| Compound | Space group | System | Method | Remark | Highest zone-center phonon frequency [cm⁻¹] | lab value |
|---|---|---|---|---|---|---|
| TlInP2 | R3m | - | DFT (r2SCAN) | without LO-TO splitting | 317 | - |
| hexagonal TaP | P-6m2 | on the lattice of MoP | DFT (PBE) | without LO-TO splitting | 409 | unstrained TaP (I41md): highest zone-centre phonon = 411 cm⁻¹ (single crystal, Raman at room temperature) |
| TaNi2 | I4/mmm | +2.25% biaxial strain in the (100) plane | DFT (PBE) | without LO-TO splitting | 228 | - |
| tetragonal BiLiGe2O6 | P4/mmm | - | DFT (r2SCAN) | without LO-TO splitting | 882 | - |
| CoAl3 | Pm-3m | - | EAM (force field) | without LO-TO splitting | 372 | - |
| hexagonal MnSe | P6_3/mmc | +1.5% biaxial strain in the (10-10) plane | DFT (PBE) | without LO-TO splitting | 189 | - |
| orthorhombic ordered InP0.5As0.25Sb0.25 | Amm2 | - | DFT (r2SCAN) | without LO-TO splitting | 300 | - |
| cubic Sr6N2BiAs | Fm-3m | - | PET-OMAD-S (machine-learned potential) | without LO-TO splitting | 416 | - |
| hexagonal ordered Hf0.5Zr0.5 | P-6m2 | +3% biaxial strain in the (0001) plane | DFT (PBE) | without LO-TO splitting | 136 | - |
| delta-WN | P-6m2 | - | PET-MAD-S 1.6 (machine-learned potential) | without LO-TO splitting | 443 | - |
| cubic CdSe | F-43m | - | PBE+D3(BJ) | without LO-TO splitting | 167 | zone-centre TO phonon = 169 cm⁻¹ (zincblende, 300 K) |
| tetragonal Al4Ba | I4/mmm | +4.5% biaxial strain in the (001) plane | PET-MAD-S 1.6 (machine-learned potential) | without LO-TO splitting | 309 | - |